DFT results

Sr2SnS3F2 (Pnma) was studied in PBE0, where its volume per atom equals 21 Å³/atom. In experiments on it, the volume is 20.79 Å³/atom (diffraction).

Within r²SCAN+D3, TiAl3-type VPt3 is found to have a volume per atom of 15 Å³/atom. As measured, it has a volume of 14.58 Å³/atom (diffraction).

TiRh3 (Pm-3m) was studied in DFT-r2SCAN, where its volume per atom equals 14 Å³/atom. As measured, it has a volume of 13.96 Å³/atom (diffraction).

potassium hexaboride (Pm-3m) was studied in HSEsol, where its volume per atom equals 11 Å³/atom.

Na2In2SiS6 (Cc) was studied in vdW-DF3-opt2, where its volume per atom equals 25 Å³/atom. In the lab, Na2In2SiS6 (Cc) shows a volume of 24.43 Å³/atom (293 K, diffraction).

Within DFT-HSE06, AlB2-type titanium diboride is found to have a volume per atom of 8 Å³/atom. Experiment gives it a volume of 8.55 Å³/atom (diffraction).

EuBiW2O9 (Pnma) was studied in HSE06+D3, where its volume per atom equals 14 Å³/atom. In the lab, it shows a volume of 13.99 Å³/atom (293 K, diffraction).

A-type praseodymium sesquioxide was studied in vdW-DF3-opt2, where its volume per atom equals 16 Å³/atom. Experimentally, Pr2O3 (P321) has a volume of 15.40 Å³/atom (diffraction).

Within BEEF-vdW, Pt2B (P63/mmc) is found to have a volume per atom of 13 Å³/atom.

Within BLYP, TlHgCl3 (Pnma) (remark: it relaxed far from the starting structure) is found to have a volume per atom of 39 Å³/atom.

Within DFT-HSE06, antifluorite dipotassium oxide is found to have a volume per atom of 22 Å³/atom. As measured, it has a volume of 22.22 Å³/atom (diffraction).

Within rVV10, matlockite-type bismuth chloride oxide is found to have a volume per atom of 19 Å³/atom. As measured, BiOCl (P4/nmm) has a volume of 18.49 Å³/atom (293 K, diffraction).